Simulation summary

(110)-oriented AgPbSn surface (space group Fmmm), 9.9 Å slab / DFT-LDA / WF 4.32 eV
P2SrZn2 (space group C2/m) / mBJ / calculated band-gap energy 1.46 eV [measured: P2SrZn2 (P-3m1): optical gap = 1.7 eV (an indirect gap, at an unstated temperature, from a diffuse-reflectance Tauc plot, on a powder)]
(111)-oriented AuCu3-type Sn3Y surface, 5.4 Å slab / r²SCAN / specific surface energy 0.55 J/m^2
SnSiO4 (space group Cmmm), Bi substituting for Sn, 1 in 4 / HSE (remark: doubtful) / net spin magnetization integrated over the cell 0.000 μB / maximum spin magnetic moment on a single atom 0.000 μB